[r2SCAN] Co3O4 (Fd-3m): volume = 9.3 Å^3/atom [lab value: volume = 9.43 Å³/atom (296 K, diffraction)]
[r2SCAN-L] wurtz-stannite Cu2MgSiS4: volume = 18.6 Å^3/atom [lab value: volume = 18.83 Å³/atom (293 K, diffraction)]
[PBE] orthorhombic SiSe2: volume = 36.9 Å^3/atom [lab value: volume = 28.25 Å³/atom (diffraction)]
[r2SCAN+D4] Tl6SeI4 (P4/mnc): volume = 39.3 Å^3/atom [lab value: volume = 37.04 Å³/atom (diffraction)]
[r2SCAN+rVV10] tugarinovite (MoO2): volume = 10.9 Å^3/atom [lab value: volume = 10.96 Å³/atom (diffraction)]
[rVV10] LuCd4O(BO3)3 (Cm): volume = 12.2 Å^3/atom [lab value: volume = 11.77 Å³/atom (293 K, diffraction)]
[rVV10] rocksalt AgBr: volume = 24.9 Å^3/atom [lab value: volume = 24.04 Å³/atom (diffraction)]
[PBE0] diamond-cubic Ge (Fd-3m): volume = 22.9 Å^3/atom [lab value: volume = 22.64 Å³/atom (298 K, diffraction)]
[r2SCAN0] BGO (Bi4Ge3O12): volume = 15.3 Å^3/atom [lab value: volume = 15.22 Å³/atom (diffraction)]
[MS2] karrooite (MgTi2O5) (Cmcm): volume = 11.3 Å^3/atom [lab value: volume = 11.37 Å³/atom (diffraction)]
[LAK] CsCuZrS3 (Cmcm): volume = 24.9 Å^3/atom
[BEEF-vdW] ZnBr2 (I41/acd): volume = 33.8 Å^3/atom [lab value: volume = 29.42 Å³/atom (diffraction)]
[r2SCAN+D3] GdRh2Si2 (I4/mmm): volume = 16.2 Å^3/atom
[BLYP] rocksalt YbS (Fm-3m): volume = 23.3 Å^3/atom [lab value: volume = 22.87 Å³/atom (diffraction)]
[r2SCANh] orthorhombic NdFeO3: volume = 11.8 Å^3/atom [lab value: volume = 11.82 Å³/atom (293 K, diffraction)]
[r2SCAN] Co2B (I4/mcm): volume = 8.6 Å^3/atom [lab value: volume = 8.85 Å³/atom (diffraction)]
[PBEsol] Zn3As2 (P42/nmc): volume = 19.9 Å^3/atom [lab value: volume = 20.33 Å³/atom (diffraction)]
[r2SCAN] RbCu2VS4 (Ama2): volume = 22.9 Å^3/atom [lab value: volume = 22.71 Å³/atom (293 K, diffraction)]
[optB86b-vdW] KBO2 (R-3c): volume = 14.0 Å^3/atom [lab value: volume = 14.37 Å³/atom (diffraction)]
[RPBE] Zn2PN3 (Cmc21): volume = 11.0 Å^3/atom
[OFR2] C40 NbSi2: volume = 14.5 Å^3/atom [lab value: volume = 14.60 Å³/atom (diffraction)]
[r2SCAN0] LaPt (Cmcm): volume = 25.3 Å^3/atom
[HSEsol] C14 ScFe2 (P63/mmc): volume = 15.1 Å^3/atom [lab value: ScFe2 (Fd-3m): volume = 14.53 Å³/atom (diffraction)]
[revPBE+D3] fluorite CdF2 (Fm-3m): volume = 13.7 Å^3/atom [lab value: volume = 13.03 Å³/atom (diffraction)]
[r2SCAN] NdGaO3 (Pnma): volume = 11.6 Å^3/atom [lab value: volume = 11.44 Å³/atom (diffraction)]
[vdW-DF3-opt2] α-Li3N: volume = 10.9 Å^3/atom [lab value: volume = 11.36 Å³/atom (diffraction)]
[BEEF-vdW] PdSn2 (I41/acd): volume = 23.2 Å^3/atom [lab value: volume = 21.37 Å³/atom (diffraction)]
[OFR2] Mo2N (I41/amd): volume = 11.8 Å^3/atom [lab value: volume = 11.76 Å³/atom (diffraction)]
[revTPSS] CuF (F-43m): volume = 13.7 Å^3/atom
[HSE06] alpha-FeP4: volume = 14.3 Å^3/atom [lab value: FeP4 (C2221): volume = 14.13 Å³/atom (diffraction)]
[revPBE+D3] pyrochlore KOs2O6: volume = 14.6 Å^3/atom [lab value: volume = 14.25 Å³/atom (diffraction)]
[MACE-MPA-0 (a learned potential that was trained on PBE), at its own relaxed structure and not DFT's] ZrPd (Cmcm): volume = 19.3 Å^3/atom